Task: estimate the r²SCAN+U+rVV10 result for KMnRhCl$_{6}$ (P312).
Answer: manganese site moment 4.49 μB

Task: estimate the r2SCAN result for ZrFe$_{4}$Al$_{8}$ (I4/mmm).
Answer: zirconium site moment -0.26 μB and iron site moment 1.89 μB

Q: What does r²SCAN+rVV10 give for C$_{2}$H$_{14}$Cl$_{2}$CuN$_{10}$O$_{14}$ (P$\bar{1}$)?
A: The copper site moment is 0.66 μB.

Q: What does r²SCAN+U give for Rb$_{2}$Zn$_{3}$PuF$_{12}$ (C2/m)?
A: The plutonium site moment is 3.61 μB.

Q: What does r2SCAN give for GdIrCu (Imma)?
A: The gadolinium site moment is 7.10 μB and the iridium site moment is -0.15 μB.

Task: estimate the r2SCAN result for K$_{4}$La$_{3}$PuO$_{8}$ (R$\bar{3}$m).
Answer: plutonium site moment 4.40 μB

Q: What does r²SCAN+rVV10 give for Ba$_{3}$CeTiS$_{6}$ (R$\bar{3}$c)?
A: The cerium site moment is 0.97 μB.

Task: estimate the r2SCAN result for Ba$_{4}$Sr$_{3}$Mg (P4/mmm).
Answer: magnesium site moment 0.12 μB

Q: What does r2SCAN give for Ba$_{3}$NbF$_{10}$ (Cmcm)?
A: The niobium site moment is 0.50 μB.

Task: estimate the r²SCAN+U+rVV10 result for CrVO$_{2}$Cl$_{2}$ (Pmm2).
Answer: chromium site moment 2.44 μB

Q: What does r²SCAN+U give for Al1 Mg30 O32 Ti1 (P4/mmm, tetragonal)?
A: The titanium site moment is 1.79 μB.

Q: What does r²SCAN+rVV10 give for CrTeSe (P3m1)?
A: The chromium site moment is 2.75 μB, the tellurium site moment is -0.20 μB and the selenium site moment is -0.18 μB.

Task: estimate the r²SCAN+U result for MnSn2O6 (P42/mnm).
Answer: manganese site moment 2.67 μB

Task: estimate the r2SCAN result for MoMnAs$_{2}$ (Pmn2$_{1}$).
Answer: molybdenum site moment -0.11 μB and manganese site moment 3.38 μB

Task: estimate the r2SCAN result for CoRh$_{9}$Pt$_{2}$ (P4/mmm).
Answer: cobalt site moment 2.30 μB

Q: What does r²SCAN+U give for CrSnO$_{4}$ (I$\bar{4}$m2)?
A: The chromium site moment is 1.90 μB.

Q: What does r²SCAN+U give for Cs$_{4}$NpF$_{10}$ (I4/m)?
A: The neptunium site moment is 1.00 μB.

Task: estimate the r²SCAN+U result for Ba2La2NiW2O12 (R-3m).
Answer: nickel site moment 1.70 μB
Experimentally, Ba2La2NiW2O12 (R-3) has an ordered moment of 1.94 μB (for Ni, 1.7 K, neutron powder diffraction).

Q: What does r²SCAN+rVV10 give for Cs$_{3}$LiPa$_{3}$Se$_{8}$ (R$\bar{3}$m)?
A: The protactinium site moment is 0.95 μB.

Task: estimate the r²SCAN+rVV10 result for CaEu$_{2}$I$_{6}$ (P$\bar{3}$1m).
Answer: europium site moment 6.93 μB

Q: What does r²SCAN+U+rVV10 give for Na$_{3}$MnBr$_{6}$ (C2/c)?
A: The manganese site moment is 4.05 μB.

Task: estimate the r²SCAN+rVV10 result for Cm2SiBr2 (P-3m1).
Answer: Cm magnetic moment 6.78 μB and silicon site moment -0.15 μB

Task: estimate the r2SCAN result for Th$_{2}$Fe$_{17}$H$_{3}$ (R$\bar{3}$m).
Answer: thorium site moment -0.29 μB

Q: What does r2SCAN give for Tl2NpO2F4 (C2/m)?
A: The neptunium site moment is 0.81 μB and the oxygen site moment is -0.03 μB.

Q: What does r2SCAN give for YbHgF$_{4}$ (P4/mmm)?
A: The ytterbium site moment is 0.69 μB.

Q: What does r2SCAN give for Ca$_{3}$LaSn$_{2}$ (Pmc2$_{1}$)?
A: The lanthanum site moment is 0.22 μB.

Task: estimate the r2SCAN result for Ni$_{9}$CuAl$_{2}$ (P4/mmm).
Answer: copper site moment 0.07 μB and aluminum site moment -0.03 μB

Task: estimate the r2SCAN result for ZrCoIrSn (F$\bar{4}$3m).
Answer: cobalt site moment 1.74 μB and iridium site moment 0.27 μB

Q: What does r²SCAN+U give for BaMnMoO6 (P312)?
A: The manganese site moment is 2.63 μB and the molybdenum site moment is 0.06 μB.

Task: estimate the r²SCAN+U result for RbNiCr$_{2}$O$_{8}$ (P$\bar{3}$).
Answer: nickel site moment 1.04 μB and chromium site moment 0.06 μB

Task: estimate the r2SCAN result for ZrFe$_{4}$B (P6/mmm).
Answer: boron site moment -0.15 μB

Q: What does r2SCAN give for Sc$_{6}$FeCo (I4/mmm)?
A: The iron site moment is 1.62 μB and the cobalt site moment is 1.34 μB.